Formula, Space group, Case, Functional, Remark, Result, experiment
YCuSi, P-62m, -, DFT-PBEsol, -, elastic stiffness constant C33 198.4 GPa; elastic stiffness constant C44 89.79 GPa; ν (Hill average) 0.251; vL (polycrystal) 5.743 km/s; transverse sound velocity vt of the polycrystalline aggregate 3.313 km/s; Debye temperature from elastic wave velocities 422.6 K, -
tetragonal Pb2ZnSeTe2, I-4m2, -, HISS, -, calculated energy gap 1.1 eV, -
Ag2CaSrCl6, R3, -, DFT (r2SCAN), -, mean atomic volume 27 Å^3/atom, -
orthorhombic SnGe2Si, Pmm2, -, DFT (r2SCAN), -, cell length a 4.115 Å; unit-cell edge length b 4.134 Å; lattice parameter c 5.867 Å; crystal density 4.859 g cm⁻³; average nearest-neighbor distance 2.493 Å; average distance between Si and its 2 nearest neighbours 2.452 Å, -
orthorhombic In2Ga2AlP5, Imm2, -, evGW0@r²SCAN, -, calculated minimum direct band gap 2.410 eV, -
4H-SnS2, -, external pressure of 4 GPa, DD-RSH-CAM, -, calculated energy gap 1.9 eV, "SnS2 (4-layer polytype, P63mc) at ambient pressure: band gap = 2.22 eV (optical absorption)"
rhombohedral CaLa2Ir, R3m, external pressure of 2 GPa, DFT-PBEsol, -, DOS near EF (about ±0.2 eV) 1.103 states/eV per atom; average band velocity magnitude at EF 2.796 10⁵ m/s, -
orthorhombic BFCl2, Cmcm, external pressure of 6 GPa, optB88-vdW, -, mean atomic volume 16 Å^3/atom, -
tetragonal Zn3CoN, P4/mmm, -, DFT (LDA), -, DOS near EF (about ±0.4 eV) 0.473 states/eV per atom; DOS spin polarization near EF -6.73 %; maximum atom-resolved spin moment 0.392 μ_B, -
trigonal In2Al4Sb3As3, P3m1, -, DFT (r2SCAN), -, "crystal density 4.612 g cm⁻³; average nearest-neighbor distance 2.590 Å; cell length a 4.261 Å; lattice parameter c 21.24 Å; ⟨dNN⟩ (Sb site, 4-fold coordination) 2.692 Å", -
chalcopyrite CuBSe2, -, (001) plane strained biaxially by +1%, DFT-PBEsol, doubtful, ε(0) 11, -
rhombohedral CdZn3S3Se, R3m, -, r²SCAN+rVV10, -, mean atomic volume 21 Å^3/atom, -
Sb2InGaS6, R3, -, PET-OMat-S (machine-learned potential), -, mean atomic volume 24 Å^3/atom, -
trigonal AlSiCN, P3m1, -, hybrid DFT (HSE06), -, calculated energy gap 4.4 eV, -
rhombohedral Cd3Zn2S4Te, R3m, -, DFT-PBEsol, -, mean atomic volume 24 Å^3/atom, -
orthorhombic RuNO2F6, Cmmm, external pressure of 1.5 GPa, r²SCANh, -, magnetization M 0.3 μB per atom, -
Cd7S4Te3, R3m, -, Stillinger-Weber (force field), -, bulk elastic modulus 50 GPa, -
monoclinic Ta5Pt, C2/m, (100) plane strained biaxially by +0.75%, DFT (r2SCAN), without LO-TO splitting, highest-frequency Γ mode without LO–TO splitting 186 cm-1, -
Ga7As4Sb3, R3m, at 8 GPa, DFT (r2SCAN), without LO-TO splitting, highest-frequency Γ mode without LO–TO splitting 299 cm-1, -
VZrS3Se, Cm, -, HSE06+D3(BJ), -, mean atomic volume 20 Å^3/atom, -
B1 YN, -, +1.2% shear deformation between [001] and [110], M08-HX, -, calculated minimum direct band gap 3.906 eV, "unstrained YN (Fm-3m): smallest direct gap = 1.45 eV (powder, optical absorption edge)"
rock-salt TiC, -, "uniaxial [001] strain of +1.5%, laterally clamped", MEAM (force field), -, strain-induced change in total energy 3.808 meV atom⁻¹; tension-positive uniaxial stress 7.360 GPa, -
triclinic C4F12P2, P-1, external pressure of 0.5 GPa, rVV10, -, mean atomic volume 13 Å^3/atom, -
pyrite-type RuO2, -, -, mBEEF, -, DOS near EF (about ±0.4 eV) 0.499 states/eV per atom, -